{"compound": "zincblende GaSb", "space_group": "F-43m, no. 216", "lab value": "Knoop hardness 4.41 GPa, longitudinal speed of sound 4.3 km/s, transverse speed of sound 2.52 km/s, Debye temperature 269 K (from the low-temperature elastic constants, on a single crystal)", "method": "PBE", "Vickers hardness (empirical estimate) [GPa]": 4.387, "longitudinal speed of sound in a polycrystal [km/s]": 3.970, "transverse speed of sound in a polycrystal [km/s]": 2.341, "elastic Debye temperature [K]": 248.6}
{"compound": "Ga3BAs4", "space_group": "P-43m", "method": "MACE-MPA-0 (machine-learned potential)", "Vickers hardness (empirical estimate) [GPa]": 5.574, "longitudinal speed of sound in a polycrystal [km/s]": 4.872, "transverse speed of sound in a polycrystal [km/s]": 2.688, "elastic Debye temperature [K]": 322.6}
{"compound": "cubic AlSb", "lab value": "Knoop hardness 4 GPa, longitudinal speed of sound 4.91 km/s, transverse speed of sound 2.84 km/s, Debye temperature 292 K", "method": "PET-OMat-S (machine-learned potential)", "Vickers hardness (empirical estimate) [GPa]": 4.263, "longitudinal speed of sound in a polycrystal [km/s]": 4.612, "transverse speed of sound in a polycrystal [km/s]": 2.629, "elastic Debye temperature [K]": 279.2}
{"compound": "In4SbAs3", "space_group": "P-43m", "method": "PET-MAD-S 1.6 (machine-learned potential)", "Vickers hardness (empirical estimate) [GPa]": 3.409, "longitudinal speed of sound in a polycrystal [km/s]": 3.828, "transverse speed of sound in a polycrystal [km/s]": 2.011, "elastic Debye temperature [K]": 215.6}
{"compound": "diamond cubic Sn", "lab value": "Debye temperature 210 K (gray, calorimetric, low-temperature limit); Sn (I41/amd): Vickers hardness 0.0696 GPa (polycrystal, load 0.49 N, Vickers microhardness), longitudinal speed of sound 3380 m/s (293 K), transverse speed of sound 1.7 km/s (isotropic)", "method": "GFN1-xTB (tight binding)", "Vickers hardness (empirical estimate) [GPa]": 2.425, "longitudinal speed of sound in a polycrystal [km/s]": 3.742, "transverse speed of sound in a polycrystal [km/s]": 1.675, "elastic Debye temperature [K]": 172.9}
{"compound": "SC16 GaAs", "space_group": "Pa-3", "lab value": "GaAs (F-43m): longitudinal speed of sound 5.2 km/s (293 K), transverse speed of sound 3.35 km/s (300 K), Debye temperature 360 K (effective value at 300 K); GaAs (cubic, F-43m): Knoop hardness 750 kgf/mm² (298 K)", "method": "r²SCAN+rVV10", "Vickers hardness (empirical estimate) [GPa]": 7.933, "longitudinal speed of sound in a polycrystal [km/s]": 5.006, "transverse speed of sound in a polycrystal [km/s]": 3.018, "elastic Debye temperature [K]": 361.1}
{"compound": "cubic InN", "lab value": "InN (P63mc): nanoindentation hardness 8.8 GPa (295 K, nanoindentation on the basal faces); InN (wurtzite, P63mc): Debye temperature 660 K (calorimetric, calorimetry)", "method": "PBEsol", "Vickers hardness (empirical estimate) [GPa]": 7.972, "longitudinal speed of sound in a polycrystal [km/s]": 5.454, "transverse speed of sound in a polycrystal [km/s]": 2.759, "elastic Debye temperature [K]": 369.9}
{"compound": "Ga4As3P", "space_group": "P-43m, no. 215", "method": "GFN1-xTB (tight binding)", "Vickers hardness (empirical estimate) [GPa]": 4.893, "longitudinal speed of sound in a polycrystal [km/s]": 4.699, "transverse speed of sound in a polycrystal [km/s]": 2.625, "elastic Debye temperature [K]": 303.3}